Within r²SCAN, RbY(TeO3)2 in Pnma, #62 is found to have a formation energy from the elements of -2.05 eV per atom. Within LDA, NaH3Se2O6 in P21/c, #14 is found to have a formation energy from the elements of -1.31 eV per atom. Experimentally, NaH3Se2O6 (P21/c) has a formation enthalpy of -1316.6 kJ/mol (single crystal, 298.15 K, solution/reaction calorimetry). Within vdW-DF3-opt2, cotunnite-type CaH2 is found to have a formation energy from the elements of -0.67 eV per atom. Experiment gives it a formation enthalpy of -195 kJ/mol (single crystal, 298 K). Ag2In2GeSe6 in Cc, #9 was studied in vdW-DF-cx, where its formation energy from the elements equals -0.31 eV per atom. orthorhombic GeS was studied in r²SCAN, where its formation energy from the elements equals -0.26 eV per atom. Measurements on GeS (Pnma) find a formation enthalpy of -69 kJ/mol (298 K). K3B6O10Br in R3m, #160 was studied in SCAN, where its formation energy from the elements equals -2.56 eV per atom. Within PBE, AuGa2 in Fm-3m is found to have a formation energy from the elements of -0.24 eV per atom. Within rev-vdW-DF2, perovskite KCuF3 in I4/mcm, #140 is found to have a formation energy from the elements of -2.21 eV per atom. chromium boride (Cr3B4) in Immm, #71 was studied in PBE0, where its formation energy from the elements equals -0.21 eV per atom. Experiment gives it a formation enthalpy of -281.2 kJ/mol, or -0.4163 eV/atom (orthorhombic, 298 K). Within BLYP, rocksalt LaN in Fm-3m, #225 is found to have a formation energy from the elements of -1.32 eV per atom. When it is measured, the formation enthalpy is -303 kJ/mol (298 K). tetragonal ErPO4 was studied in MS2, where its formation energy from the elements equals -3.13 eV per atom. When ErPO4 (I41/amd) is measured, the formation enthalpy is -1985 kJ/mol (powder, 298 K, oxide-melt drop solution calorimetry). Within B3LYP, marcasite-type FeSe2 in Pnnm is found to have a formation energy from the elements of -0.21 eV per atom. When FeSe2 (Pnnm) is measured, the formation enthalpy is -0.37553 eV/atom (298 K). Within r2SCAN0, CsIO3 in R3m is found to have a formation energy from the elements of -0.94 eV per atom. In experiments on CsIO3 (phase not stated), the formation enthalpy is -526.3 kJ/mol (298 K). rocksalt LuN was studied in BEEF-vdW, where its formation energy from the elements equals -1.72 eV per atom. In the lab, LuN (Fm-3m) shows a formation enthalpy of -339 kJ/mol (rock salt). Within r²SCAN, m-LaVO4 is found to have a formation energy from the elements of -3.29 eV per atom. Cs2AgSbCl6 double perovskite in Fm-3m was studied in HSE06+D3, where its formation energy from the elements equals -1.50 eV per atom.